Simulation summary

Crystal & Space group & System & Functional & Remark & Result & measured \\
\hline
CrCoCa3O6 & R-3c & - & DFT (r2SCAN) & - & maximum local spin moment 2.850 Bohr magnetons & - \\
MnNaO2 & P-1 & +1% [001] uniaxial strain & DFT (r2SCAN) & - & maximum local spin moment 3.222 Bohr magnetons & unstrained MnNaO2 (P-1): ordered moment = 2.92 μB (for Mn, neutron powder diffraction) \\
MnTiSr2O6 & Fm-3m & - & DFT (PBE) & not the ground state & maximum local spin moment 2.482 Bohr magnetons & - \\
Ir5Mn2TiC2 & P4/mbm & - & DFT (PBE) & - & maximum local spin moment 3.980 Bohr magnetons & - \\
La2NiSiO6 & P4/mmm & at 9 GPa & HSEsol & not the ground state & maximum local spin moment 1.707 Bohr magnetons & - \\
NiNd2O4 & I4/mmm & - & DFT (r2SCAN) & not the ground state & maximum local spin moment 2.981 Bohr magnetons & NiNd2O4 (P42/ncm): ordered moment = 3.2 μB (for Nd, at 1.5 K, by neutron diffraction, on a polycrystal) \\
VNi2Sb & Fm-3m & using the Ni2MnSb cell parameters & DFT (PBE) & - & maximum local spin moment 1.430 Bohr magnetons & - \\
CrAgSe2 & R3m & (0001)-plane biaxial strain: +1% & DFT (PBE) & - & maximum local spin moment 2.854 Bohr magnetons; ΔE vs. the undeformed cell 1.158 meV per atom; average in-plane normal stress (+ tensile, − compressive) 0.856 GPa & unstrained CrAgSe2 (layered R3m, ordered Ag): ordered moment = 2.58 μB (for Cr, 1.5 K, neutron powder diffraction) \\